First-principles data

ReTi₁₂Zr₃Ba₁₆O₄₈ (space group R3m, no. 160) by r2SCAN => maximum local magnetic moment 1.30 μ_B, saturation magnetisation μ_0M_s 0.00 T, ferromagnetic stabilization energy relative to the lowest competing magnetic order -2 meV per magnetic atom
AlCoFe₂ (space group Immm, no. 71) by r2SCAN => maximum local magnetic moment 2.70 μ_B, saturation magnetisation μ_0M_s 1.58 T, modulus of the electron spin polarization P(E_F) 40 %, ferromagnetic stabilization energy relative to the lowest competing magnetic order 97 meV per magnetic atom
PdZn₇Hg₂₄Se₃₂ (space group C2, no. 5) by r2SCAN => maximum local magnetic moment 0.73 μ_B, saturation magnetisation μ_0M_s 0.00 T, modulus of the electron spin polarization P(E_F) 0.00 %, ferromagnetic stabilization energy relative to the lowest competing magnetic order -8 meV per magnetic atom
BaGd2MgO5 (space group P4/mbm) by r2SCAN => maximum local magnetic moment 6.85 μ_B, saturation magnetisation μ_0M_s 0.00 T, ferromagnetic stabilization energy relative to the lowest competing magnetic order -3 meV per magnetic atom
mullite-type Fe₄Bi₂O₉ by r2SCAN+U => maximum local magnetic moment 3.95 μ_B, saturation magnetisation μ_0M_s 0.00 T, ferromagnetic stabilization energy relative to the lowest competing magnetic order -191 meV per magnetic atom [lab value: ordered moment = 3.52 μB (single crystal, for Fe, 15 K, single-crystal neutron diffraction)]
Y₅S₂ (space group C2/c, no. 15) by r2SCAN => maximum local magnetic moment 0.29 μ_B, saturation magnetisation μ_0M_s 0.00 T, modulus of the electron spin polarization P(E_F) 0.00 %, ferromagnetic stabilization energy relative to the lowest competing magnetic order -11 meV per magnetic atom
ScCaSb (space group I4/mmm, no. 139) by PBEsol => maximum local magnetic moment 0.38 μ_B, saturation magnetisation μ_0M_s 0.09 T, modulus of the electron spin polarization P(E_F) 44 %, ferromagnetic stabilization energy relative to the lowest competing magnetic order 4 meV per magnetic atom
Al₅CoMn (space group Cmcm, no. 63) by r2SCAN => maximum local magnetic moment 2.47 μ_B, saturation magnetisation μ_0M_s 0.00 T, modulus of the electron spin polarization P(E_F) 0.00 %, ferromagnetic stabilization energy relative to the lowest competing magnetic order -14 meV per magnetic atom